Calculated properties

Task: estimate the MACE-MPA-0+D3(BJ) (machine-learned potential) result for ordered MoS1.5Se0.5 [Pmm2].
Answer: volume 18.3 Å³/atom

Q: What does DFT (PBEsol) give for BiMg2 [P6/mmm]?
A: The mean Fermi velocity is 9.372 10⁵ m/s.

Task: estimate the SevenNet-0 (machine-learned potential) result for K2ZnZrO4 [F-43m].
Answer: volume 22.6 Å³/atom

Task: estimate the PBE+D3(BJ) result for B2NP [P-6m2] (at 1 GPa).
Answer: hole mass (harmonic mean over directions) 0.100 m_e

Task: estimate the MACE-MPA-0 (machine-learned potential) result for RuOsB4 [Pmm2] (+2% (001) biaxial strain, out-of-plane dimension fixed).
Answer: energy relative to the unstrained cell 13.89 meV/atom and mean in-plane stress, positive in tension 11.60 GPa

Task: estimate the PET-OMat-S (machine-learned potential) result for CoFe6Mn [P4/mmm] (ordered, space group P4/mmm, 100% unlike pairs).
Answer: energy relative to the P4/mmm order with 0% unlike pairs 6.766 meV/atom

In the lab, FeSr2O3F (P4/nmm) shows a = 3.864, c = 13.168 Å (293 K, diffraction).
Q: What does PBE+U give for FeSr2O3F [P4/nmm]?
A: The lattice constant a is 3.909 Å and the lattice constant c is 13.27 Å.

Q: What does DFT (PBEsol) give for ZrSiC2 [P63mc]?
A: The volume is 13.1 Å³/atom.

Q: What does DFT (PBEsol) give for CuCoTi2 [P4/mmm]?
A: The net moment is 0.09 μB/atom.

Task: estimate the DFT (PBE) result for PtK2H6 [Fm-3m] (ε_biax = +2.4% in the (110) plane).
Answer: volume 15.6 Å³/atom

Q: What does DFT (PBEsol) give for ordered W0.5Mo0.5Si2 [C2/m]?
A: The lattice constant a is 8.450 Å, the lattice constant b is 3.198 Å, the lattice constant c is 6.396 Å, the density is 8.140 g/cm³, the mean distance to the nearest neighbour is 2.592 Å and the β of the conventional cell is 112.2 °.

As measured, BaTiO3 (P4mm) has a smallest direct gap of 3.05 eV (298 K, optical absorption).
Task: estimate the GW (G0W0@LDA) result for tetragonal BaTiO3 [P4mm].
Answer: calculated smallest direct gap 3.979 eV

Q: What does PET-OMat-S (machine-learned potential) give for ZnCd2SeTe2 [Imm2]?
A: The bulk modulus is 40 GPa.

As measured, BaZr0.5Sn0.5O3 (alloy, Pm-3m) has a band gap of 4.2 eV (UV-vis diffuse reflectance at room temperature).
Q: What does GW (G0W0@PBE) give for SnZrBa2O6 [P4/mmm]?
A: The calculated smallest direct gap is 3.700 eV.

Task: estimate the DFT (PBE) result for Si2GeP4 [P2_1/m].
Answer: energy of formation 0.15 eV/atom

Task: estimate the DFT (PBEsol) result for TiZrNbO6 [P3m1].
Answer: net moment 0.11 μB/atom

Q: What does PW91 give for WTaFe2 [Fm-3m] (remark: doubtful: it includes the strain energy of another functional's geometry)?
A: The energy of formation is 0.02 eV/atom.

Q: What does MACE-MPA-0 (machine-learned potential) give for Mo2N [R-3m] (uniaxial strain ε = -0.75% along [0001])?
A: The energy relative to the unstrained cell is 0.558 meV/atom and the uniaxial stress, positive in tension is -2.038 GPa.

Task: estimate the r2SCAN meta-GGA result for Mn2KO3 [R-3m].
Answer: net moment 1.30 μB/atom

In the lab, SrS2 (C2/c) shows a band gap of 2.47 eV (nanostructure, diffuse reflectance).
Q: What does HSE06 hybrid DFT give for SrS2 [I4/mmm]?
A: The calculated band gap is 2.63 eV.

Q: What does DFT (PBE) give for phenacite-type Ge3N4?
A: The calculated band gap is 2.22 eV.

Task: estimate the DFT (PBEsol) result for ordered InP0.5As0.5 [P3m1] (uniaxial strain ε = -0.5% along [0001]).
Answer: mean transverse strain 0.113 %

Experimentally, unstrained FeCl2 (R-3m) has a volume of 21.91 Å³/atom (diffraction).
Q: What does PET-OMat-S (machine-learned potential) give for FeCl2 [P4_2/mnm] (ε_biax = -1.6% in the (001) plane) (remark: not the ground state)?
A: The volume is 20.8 Å³/atom.

Task: estimate the HSE06 hybrid DFT result for TiSi2O6 [C2].
Answer: calculated smallest direct gap 6.084 eV